Simulation summary

Crystal & Symmetry & Case & expt. & Functional & Remark & Result \\
\hline
β-tungsten monoboride & - & (001)-plane biaxial strain: +1.2% & - & HSE03 & - & mean density of states in a window of roughly ±0.2 eV centred on E$_F$ 0.353 states/eV per atom; mean Fermi speed 7.442 10⁵ m/s; strain-induced change in total energy 6.197 meV/atom; mean in-plane normal stress in the tension-positive convention 7.812 GPa \\
trigonal Co$_2$Ni & P$\bar{3}$m1 & - & - & MACE-MPA-0 (machine-learned potential) & - & average volume per atom 10.9 A^3/atom \\
orthorhombic GeSSe & Ima2 & - & - & PBEsol+D3 & - & electron band mass 0.44 m₀ \\
monoclinic nickel pyrovanadate & C2/c & - & - & DFT (r2SCAN) & not the ground state & enthalpy of formation -2.05 eV per atom \\
monoclinic HfTiSSe$_3$ & Pm & - & - & MACE-MPA-0 (machine-learned potential) & doubtful: it includes the strain energy of another functional's geometry & enthalpy of formation -1.27 eV per atom \\
trigonal Mg$_2$Hg$_2$SSe$_3$ & P3m1 & - & - & MS1 & - & calculated band-gap energy 0.37 eV \\
tetragonal manganese telluride & P4/nmm & - & MnTe (P63/mmc): ordered moment = 4.35 μB (single crystal, for Mn, single-crystal neutron diffraction at 90 K) & rev-vdW-DF2 & not the ground state & mean density of states in a window of roughly ±0.2 eV centred on E$_F$ 0.857 states/eV per atom; spin polarisation near the Fermi level 37.42 %; largest on-site spin moment 1.739 μB \\
orthorhombic silicon monosulfide & Cmc2$_1$ & [100] axis strained uniaxially by +2.25% & - & HSE06+D3(BJ) & doubtful: the cells may differ in a second way, such as a distortion that only some of them made, so their differences needn't come from the stated change & calculated min. direct gap 0.777 eV \\
monoclinic C$_4$O$_2$Se$_4$ & P2$_1$/c & (010)-plane biaxial strain: -0.75% & - & PBEsol+D3(BJ) & - & electron band mass 3.89 m₀ \\
monoclinic ScInS$_3$ & P2/m & - & - & hybrid DFT (HSE06) & - & electron band mass 0.44 m₀ \\
4Hb-tantalum diselenide & - & (10$\bar{1}$0)-plane biaxial strain: +1.2% & - & r²SCAN+D3(BJ) & - & mean density of states in a window of roughly ±0.4 eV centred on E$_F$ 0.537 states/eV per atom; strain-induced change in total energy 1.923 meV/atom; mean in-plane normal stress in the tension-positive convention 1.218 GPa \\
Cr3Al4 & I4/mmm & -1.6% biaxial strain in the (001) plane & - & DFT (PBEsol) & - & magnetization M 0.27 μ_B/atom \\
D019 V$_3$Sn & - & (0001)-plane biaxial strain: -0.5% & - & DFT (r2SCAN) & - & mean density of states in a window of roughly ±0.2 eV centred on E$_F$ 1.179 states/eV per atom; strain-induced change in total energy 0.775 meV/atom; mean in-plane normal stress in the tension-positive convention -1.396 GPa \\
orthorhombic RbZnAuTe$_2$ & Cmme & (010)-plane biaxial strain: +1.2% & - & CHGNet 0.3.0 (machine-learned potential) & - & strain-induced change in total energy 0.610 meV/atom; mean in-plane normal stress in the tension-positive convention 0.208 GPa \\
triclinic RbB$_3$S$_5$ & P1 & - & - & DFT (r2SCAN) & - & enthalpy of formation -0.77 eV per atom \\
rhombohedral PdNiF$_6$ & R$\bar{3}$ & up-down-up-down spin configuration & - & DFT (LDA) & - & largest on-site spin moment 1.476 μB; ΔE with respect to the FM-start solution 5.080 meV per Ni atom \\
orthorhombic ordered GeSe$_{0.5}$Te$_{0.5}$ & Pmn2$_1$ & (010)-plane biaxial strain: -1.2% & - & evGW0@r²SCAN & - & calculated min. direct gap 0.913 eV \\
tetragonal YIn$_2$AlN$_4$ & P4/mmm & - & - & AK13 & - & electron band mass 0.11 m₀ \\
tetragonal FePt$_3$Pd$_{12}$ & P4/mmm & 10 GPa & - & DFT (PBEsol) & - & calculated band-gap energy 0.00 eV \\
trigonal Ga$_4$AlBAs$_6$ & P3m1 & (11$\bar{2}$0)-plane biaxial strain: -1% & - & DFT (r2SCAN) & - & strain-induced change in total energy 2.310 meV/atom; mean in-plane normal stress in the tension-positive convention -1.770 GPa \\
Ag5In2 & Cccm & - & - & PET-OMat-S (machine-learned potential) & - & enthalpy of formation -0.04 eV per atom \\
monoclinic Ag$_3$P$_{11}$ & Cm & - & - & hybrid DFT (HSE06) & - & calculated band-gap energy 1.50 eV \\
triclinic C$_3$H$_3$N$_7$S$_3$ & P$\bar{1}$ & - & - & r²SCAN+D4 & - & calculated min. direct gap 1.023 eV \\
monoclinic CrPS$_3$ & C2/m & - & - & DFT (r2SCAN) & doubtful: it includes the strain energy of another functional's geometry & enthalpy of formation -0.53 eV per atom \\